cubic LaYAl4 in F-43m, cubic by PET-OMat-S (machine-learned potential) => V/N 21.5 Å3/atom
tetragonal Cu2ZnO4 in I41/amd, tetragonal, (110) biaxial strain, ε = +2% by CHGNet 0.3.0 (machine-learned potential) => V/N 11.6 Å3/atom
trigonal Cs2HfVBr6 in P-3m1, trigonal by RPBE (remark: doubtful; without LO-TO splitting) => top zone-centre optical mode 177 cm⁻¹
In4Se3S in P3m1, -1.5% biaxial strain in the (0001) plane by PBE+D3(BJ) => V/N 27.9 Å3/atom
trigonal Li3Cu3PAs in P3m1, trigonal, [1-100] axis strained uniaxially by +2% by DFT (PBEsol) => V/N 13.4 Å3/atom
Ag2InGaTe4 in Ama2 by DFT (LDA) => ΔHf -0.16 eV per atom
SnSi2O6 in C2, +3% uniaxial strain along [100] by DFT (PBEsol) => V/N 14.3 Å3/atom
monoclinic Fe6ZnSi in P2/m, monoclinic by TPSS => total magnetic moment per atom 1.68 μB/atom
ordered AlSe0.5S0.5, freestanding sheet, at the lattice parameters of Ga2SeS by DFT (PBEsol) => mean nearest-neighbor separation 2.394 Å, z_max − z_min of the atomic positions 4.803 Å, average distance from the Al site to its 4 nearest neighbors 2.441 Å
cubic Sc3TlN in Pm-3m, cubic by MACE-MPA-0 (machine-learned potential) => polycrystalline longitudinal sound velocity 5.624 km s⁻¹, isotropic aggregate VS 3.468 km s⁻¹, ΘD (elastic) 434.1 K
VNbO4 in Cmmm, -0.8% biaxial strain in the (001) plane by DFT (PBEsol) => V/N 10.7 Å3/atom
tetragonal Pb2MgMoO6 in I4/m, tetragonal, under biaxial strain of -3% in the (001) plane, other dimensions fixed by DFT (PBE) => CBM effective mass 1.02 m0
rhombohedral Ge2ZrTiO6 in R3m, rhombohedral by SevenNet-0 (machine-learned potential) => ΔHf -2.34 eV per atom
ZrTi3N4 in C2/m, -0.75% uniaxial strain along [001] by WC => N(E) within ~0.2 eV of EF 0.405 states/eV per atom, ΔE vs. the undeformed cell 0.677 meV per atom, uniaxial tensile stress (negative in compression) -2.877 GPa
antifluorite lithium telluride, 2 GPa by DFT (r2SCAN) => V/N 21.5 Å3/atom; vs expt.: Li2Te (Fm-3m) at ambient pressure: volume = 22.93 Å³/atom (diffraction)
monoclinic Ge2Sb2SeSTe3 in Cm, monoclinic, 8 GPa by DFT (r2SCAN) => calculated E_gap 0.00 eV